Computed values

## Sc4YN5 (Immm)
DFT (LDA) results
volume: 11.6 Å³/atom

## W3NbS7Se (P3m1)
GFN1-xTB (tight binding) results
volume: 17.1 Å³/atom

## Ni2ZnGe (Fm-3m)
DFT-r2SCAN results
volume: 11.8 Å³/atom

## ordered Ga0.75Al0.25As (Amm2)
DFT-r2SCAN results
volume: 22.9 Å³/atom

## perovskite KMgF3 (Pm-3m), +3% biaxial strain in the (001) plane
PET-OMAD-S (machine-learned potential) results
volume: 13.3 Å³/atom
experimental value: unstrained KMgF3 (Pm-3m): volume 12.67 Å³/atom (diffraction)

## MnFe2Ni9 (Cmmm)
DFT-PBE results
volume: 11.2 Å³/atom

## MgCu3O4 (P3m1)
BLYP results
volume: 12.2 Å³/atom

## ZrTi2O6 (C222)
DFT-PBE results
volume: 21.9 Å³/atom

## SrZnSi2O6 (C2/c)
SevenNet-0 (machine-learned potential) results
volume: 12.1 Å³/atom

## ordered Sn0.125Ge0.625Si0.25 (R3m), -1.5% biaxial strain in the (0001) plane
PET-OMAD-S (machine-learned potential) results
volume: 22.8 Å³/atom

## LaLuAl2O6 (I-42m), +1% biaxial strain in the (001) plane
DFT-r2SCAN results
volume: 10.5 Å³/atom

## ordered GaP0.25As0.5Sb0.25 (Pmm2)
DFT-r2SCAN results
volume: 23.5 Å³/atom

## tetragonal Ruddlesden-Popper Sr3Hf2O7
PET-OMat-S (machine-learned potential) results
volume: 14.9 Å³/atom

## wurtzite CdTe (P63mc)
PET-OMat-S (machine-learned potential) results
volume: 36.4 Å³/atom
experimental value: CdTe (F-43m): volume 34.01 Å³/atom (diffraction)

## Al5BN6 (P3m1)
DFT-PBEsol results
volume: 9.8 Å³/atom

## TaNO (C2/m), +2% biaxial strain in the (001) plane
DFT-PBEsol results
volume: 13.7 Å³/atom
experimental value: unstrained TaNO (C2/m): volume 13.51 Å³/atom (diffraction)

## Ti4C3N (Pm-3m)
DFT-PBEsol results
volume: 9.8 Å³/atom

## AlTaS4 (Cmmm)
SevenNet-0 (machine-learned potential) results
volume: 19.9 Å³/atom

## ordered Sn0.75Si1.25GeC (P3m1), at 5 GPa
DFT-r2SCAN results
volume: 16.9 Å³/atom

## Pd2NiGe2Si (P-4m2), -1.2% biaxial strain in the (001) plane
SevenNet-l3i5 (machine-learned potential) results
volume: 15.2 Å³/atom

## ordered Ga0.5Al0.5N (R-3m), +2% biaxial strain in the (0001) plane
PET-MAD-S 1.6 (machine-learned potential) results
volume: 9.1 Å³/atom

## ordered PbS0.5Te0.5 (Pm)
DFT-PBEsol results
volume: 30.9 Å³/atom

## GeHfO3 (Amm2)
DFT-PBE results
volume: 14.1 Å³/atom

## LiMg (P-6m2), -0.75% biaxial strain in the (10-10) plane
DFT-PBEsol results
volume: 20.9 Å³/atom